Calculated properties

CsZn2GaSe4 (space group I222) by DFT-LDA -> formation energy -0.62 eV per atom
Pt (space group Fm-3m), +2% strain applied along the [111] axis by DFT (PBEsol) -> computed band gap 0.00 eV [lab value: unstrained Pt (Fm-3m): band gap = 0 eV (a metal, no gap)]
Li2SnO3 (space group Cmmm), +2.4% strain applied along the [100] axis by DFT (PBEsol) -> volume 10.5 Å³ per atom
V5Ru (space group Cmmm), +0.75% (100) biaxial strain by DFT (r2SCAN) -> volume 13.2 Å³ per atom